First-principles data

With TPSSh, we obtain for AgHg$_2$GaSe$_2$S$_2$ in #42 a theoretical energy band gap of 0.65 eV.
With DFT-HSE06, we obtain for NaSbTe$_2$ in #166 a theoretical energy band gap of 1.14 eV. As measured, NaSbTe2 (alloy, Fm-3m) has a band gap of 0.47 eV.
With BEEF-vdW, we obtain for BaPtSb$_2$ in #10 (fixed BaPtAs$_2$ cell) a theoretical energy band gap of 0.00 eV.
Calculations on Ba$_4$SbTe$_2$I in #139 with DFT-HSE06 yield a theoretical energy band gap of 1.21 eV.
Calculations on ScZrTi$_2$As$_2$ in #107 (fixed ScZrTi$_2$Sb$_2$ cell) with DFT-HSE06 yield a theoretical energy band gap of 0.00 eV.
Calculations on LiAgGa$_2$S$_4$ in #121 (-1.2% biaxial strain parallel to (001)) with DFT-HSE06 yield a theoretical energy band gap of 2.64 eV.
With DFT-HSE06, we obtain for MoPAs in #36 a theoretical energy band gap of 0.00 eV.
With DFT-HSE06, we obtain for Ga$_2$AlP$_2$Sb in #119 a theoretical energy band gap of 1.27 eV.
Calculations on Sc$_3$Se$_2$S$_2$ in #12 (+1% biaxial strain parallel to (001)) with DFT-HSE06 yield a theoretical energy band gap of 0.00 eV.
With DFT (LDA), we obtain for AuSb in #194 a theoretical energy band gap of 0.00 eV.
With DFT-HSE06, we obtain for Ag$_2$ScF$_5$ in #71 (at 6 GPa) a theoretical energy band gap of 3.46 eV.
Calculations on B$_2$AsSb in #115 with DFT-HSE06 yield a theoretical energy band gap of 1.42 eV.